Calculated properties

| formula | symmetry | case | theory | result | lab value |
|---|---|---|---|---|---|
| monoclinic BrClFr3H | C2/m, monoclinic | - | rMS-RPBEl | E_form -1.24 eV per atom | - |
| sphalerite TeZn | - | uniaxial strain ∥ [111]: +1% | GLLB-SC | theoretical direct band gap 1.883 eV | unstrained TeZn (F-43m): band gap 2.26 eV |
| rhombohedral F6KRh | R-3, rhombohedral | - | mBEEF | E_form -2.05 eV per atom | - |
| orthorhombic AsIn2N | Pmc2_1, orthorhombic | - | WC | theoretical band gap 0.00 eV | - |